Calculated properties

Within LC-ωPBE+SOC, lead monotelluride (PbTe) [P6$_3$/mmc] ((11$\bar{2}$0)-plane biaxial strain: +2.4%) is found to have a computed smallest direct gap of 3.287 eV, an energy relative to the unstrained cell of 9.197 meV/atom and a mean in-plane stress, positive in tension of 1.814 GPa. Measurements on unstrained PbTe (rocksalt, Fm-3m) find a smallest direct gap of 0.32 eV (300 K).
silver aluminum ditelluride (AgAlTe$_2$) [P4$_2$/m] was studied in r2SCAN0, where its volume equals 36.6 Å³/atom. Experimentally, AgAlTe2 (I-42d) has a volume of 29.31 Å³/atom (diffraction).
Within vdW-DF-cx, In2AsSb [Cm] is found to have a formation energy of -0.12 eV/atom.
Within LDA+U, copper aluminium disulphide (CuAlS$_2$) [R$\bar{3}$m] is found to have a volume of 17.8 Å³/atom. In experiments on CuAlS2 (I-42d), the volume is 18.57 Å³/atom (diffraction).